DFT results

Formula  Space group  Case  observed  Method  Remark  Resistivity from phonons at 300 K (in the basal plane) [μΩ cm]  Resistivity from phonons at 300 K (along c) [μΩ cm]  Electron-phonon coupling constant λ  Electrons' mean free path at 300 K [nm]
RhAl$_{7}$  P4/mmm  -  -  r2SCAN meta-GGA  -  5.887  10.72  0.372  13.63
YMgB4  P6/mmm  2 + 2 superlattice  -  r2SCAN meta-GGA  doubtful  20.07  69.38  0.589  6.824
ZrCoGe2Si2  R3m  -  -  r2SCAN meta-GGA  -  23.39  15.52  0.278  10.26
Nb2IrZn  P4/mmm  -  -  r2SCAN meta-GGA  doubtful  30.31  47.86  1.094  3.133
Pt$_{2}$Zn$_{2}$Sn  P$\bar{3}$m1  -  -  r2SCAN meta-GGA  -  12.41  22.54  0.581  7.402
V2W2CN  I-4m2  -  -  r2SCAN meta-GGA  -  25.28  30.23  0.482  4.441
TaTiSi  P$\bar{6}$2m  -  -  r2SCAN meta-GGA  -  86.79  113.2  0.367  3.164
AlNb$_{2}$B$_{6}$  P6/mmm  -  -  DFT (PBEsol)  -  12.80  19.76  0.505  8.135
BaLuTe2  R-3m  on the lattice of BaLaTe2  -  DFT (PBEsol)  -  34.07  44.10  0.345  6.507
Au$_{3}$In  P6$_{3}$/mmc  -  -  DFT (PBEsol)  -  13.29  9.232  0.610  8.192
BaIr$_{2}$As$_{2}$  I4/mmm  -  -  r2SCAN meta-GGA  -  53.22  46.40  0.703  3.320
ordered Zr$_{0.5}$Ti$_{0.5}$N  R$\bar{3}$m  -  -  r2SCAN meta-GGA  -  20.11  19.05  0.827  3.650
Si$_{2}$CGe  P6$_{3}$mc  -0.75% biaxial strain in the (0001) plane  -  DFT (PBEsol)  -  37.22  61.64  0.543  5.171
tantalum (Ta)  Im$\bar{3}$m  +2% uniaxial strain along [001]  unstrained Ta (Im-3m): resistivity 12.3 μΩ cm (293 K), resistivity 12.5 μΩ cm, electron–phonon coupling constant 0.78 (inversion of superconducting tunnelling spectra)  r2SCAN meta-GGA  -  14.38  15.19  1.026  3.316
Au$_{2}$PtZn$_{4}$  R$\bar{3}$m  -  -  r2SCAN meta-GGA  -  8.255  21.48  0.340  14.84
CoAl5  P4/mmm  -  -  r2SCAN meta-GGA  -  6.144  10.36  0.301  15.20
LaAgCuAl3  P-6m2  -  -  r2SCAN meta-GGA  -  17.71  17.38  0.295  11.16
WAl$_{5}$  R$\bar{3}$c  -  -  DFT (PBEsol)  -  18.01  19.32  0.274  12.14
BaNiGa$_{2}$  R$\bar{3}$m  -  -  r2SCAN meta-GGA  -  29.59  123.8  0.924  3.846
ordered HfGa$_{0.5}$Al$_{1.5}$  R$\bar{3}$m  -  -  r2SCAN meta-GGA  doubtful  29.73  25.06  0.117  17.53
LaOs$_{2}$Si$_{2}$  I4/mmm  -  -  DFT (PBEsol)  -  24.69  10.71  0.290  8.576
CaIr$_{2}$SiP  I4mm  on the lattice of CaCo2SiP  -  r2SCAN meta-GGA  -  20.45  10.17  0.359  11.51
Mg$_{2}$Sc$_{2}$Ag$_{3}$Zn  P$\bar{4}$m2  -  -  r2SCAN meta-GGA  -  18.30  18.10  0.353  7.043
TaVB4  P6/mmm  2 + 2 superlattice  -  r2SCAN meta-GGA  -  10.12  13.17  0.512  7.056
Hf$_{2}$Sn  I4/mcm  on the lattice of Hf2Ge  -  r2SCAN meta-GGA  -  27.19  12.08  0.209  13.72
ZrNi6P4  P-6m2  -  -  r2SCAN meta-GGA  -  93.72  54.96  0.475  2.641
D019 AlZr$_{3}$  -  -  AlZr3 (Pm-3m): resistivity 93 μΩ cm (293 K)  r2SCAN meta-GGA  -  82.54  33.53  0.494  7.214
Nb2V2C3  R3m  -  -  r2SCAN meta-GGA  -  78.35  106.3  0.837  2.454
TaHf2AlB8  P6/mmm  on the lattice of TaNb2AlB8  -  r2SCAN meta-GGA  -  10.62  15.62  0.322  14.86
RhCu$_{2}$Ga  P4/mmm  -  -  r2SCAN meta-GGA  -  9.191  17.73  0.229  15.61
CaPdTe  P-6m2  on the lattice of SrPdTe  -  DFT (PBEsol)  -  104.7  113.0  0.428  5.115
Sr$_{2}$Si$_{3}$Al$_{5}$  P$\bar{4}$m2  -  -  r2SCAN meta-GGA  -  17.59  143.3  0.587  6.360